Computed values

B₄N₃P (Amm2, no. 38), neutral point defect Vac_B (next to 2 N), 64-atom simulation cell
functional: PBEsol
remark: doubtful
net spin moment of the cell: 0.131 μB
largest spin moment on one atom: 0.007 μB

BiSF (Pnma), sheet, 3 layers
functional: vdW-DF2
ionization potential: 6.4 eV

Al₂Mo₂Ti, (100)-oriented film, about 10 Å thick, orientation given in the ordered crystal's axes, with germanium in place of the outermost aluminum
functional: BEEF-vdW
theoretical band gap: 0.0 eV

Ti8C3P2N3 (P-3m1)
functional: HSE06
bulk modulus: 248 GPa

Mn₅V₄Nb (101) (P4/mmm, no. 123), 8.5 Å thin film
functional: r2SCAN+rVV10
remark: doubtful: it includes the strain energy of another functional's geometry
surface energy: 3.9 J/m2

La₂SSe₂ (Cmcm, no. 63)
functional: Hartree-Fock
median energy of the optical transitions: 11.63 eV

BiCu₇O₁₂ (Im3̄, no. 204), neutral point defect Hᵢ, relative to the pure elements, supercell of 40 atoms
functional: r²SCAN
formation energy: -0.9 eV

In2Ga2S3Se (R3m), neutral O interstitial, 32-atom cell, from the pure elements
functional: HSE06+D3(BJ)
remark: doubtful: it includes the strain energy of another functional's geometry
formation energy: 0.0 eV

CaRb₂Br₄ (C2/m, no. 12), point defect S_Br (next to 2 Ca), site fraction 1/20
functional: r2SCAN+D3(BJ)-ATM
net spin moment of the cell: 1 μB
largest spin moment on one atom: 0.753 μB

LiCaBi (Pnma), (100) surface, 15.4 Å film
functional: LDA
remark: doubtful: it includes the strain energy of another functional's geometry
surface energy: 1.0 J/m2

NbHf₂S₃Te₃ (P3m1, no. 156), point defect Ta_Nb, site fraction 1/4
functional: rVV10
density of states within about 0.4 eV of the Fermi level: 0.455 states/eV per atom

Ga₃Cu₃Rh (0001) (P6₃/m, no. 176), 6.2 Å thin film
functional: HSE06
theoretical band gap: 0.0 eV

RhGe (001) (Pnma, no. 62), 12.9 Å thin film
functional: PBEsol
surface energy: 1.8 J/m2

Co₅Ta (100) (Cmmm, no. 65), 3.6 Å thin film
functional: LDA
theoretical band gap: 0.0 eV

SbVS₄ (P2/m, no. 10), isolated sheet, number of layers: 1
functional: r2SCAN+rVV10
work function: 5.8 eV

AgPt₄Ca (F4̄3m, no. 216)
functional: r²SCAN
remark: doubtful
density of states within about 0.4 eV of the Fermi level: 0.490 states/eV per atom

NaHSe (Ama2, no. 40), neutral point defect Vac_Na, 24-atom simulation cell
functional: HSE06
theoretical widest gap near the Fermi level: 3.109 eV
theoretical gap between filled and empty levels: 0.000 eV
net spin moment of the cell: 1 μB
largest spin moment on one atom: 0.165 μB

Sn₃Ge₂Si₇ (Cm, no. 8), neutral point defect Vac_Si (site 3 of 7), relative to the pure elements, supercell of 36 atoms
functional: PBEsol
formation energy: 0.1 eV

In₂Co (010) (Fddd, no. 70), 4.7 Å thin film
functional: PBEsol+DMFT
theoretical band gap: 0.0 eV

β-CdUO₄ (010), 3.5 Å thin film
functional: SOGGA
remark: doubtful: it includes the strain energy of another functional's geometry
surface energy: 0.4 J/m2

Zn₃Se₂Te (C222, no. 21), point defect In_Zn (next to 3 Se and 1 Te), site fraction 1/12
functional: LDA
remark: doubtful: it includes the strain energy of another functional's geometry
substitution energy: 1.2 eV

Zn₃Mg₅O₈ (F222, no. 22), neutral point defect Fᵢ, 32-atom simulation cell
functional: HISS
theoretical widest gap near the Fermi level: 4.230 eV
theoretical gap between filled and empty levels: 4.230 eV
net spin moment of the cell: 1 μB
largest spin moment on one atom: 0.742 μB

paratellurite (TeO₂)
functional: HSE06
theoretical smallest direct gap: 4.111 eV
lab value: smallest direct gap = 3.79 eV (alpha-TeO2 (paratellurite), powder, diffuse reflectance spectroscopy)

Np2Ni2In (P4/mbm)
functional: LDA (VWN)
remark: not the ground state
density of states within about 0.2 eV of the Fermi level: 3.276 states/eV per atom
spin polarisation near the Fermi level: 77.61 %
largest spin moment on one atom: 3.182 μB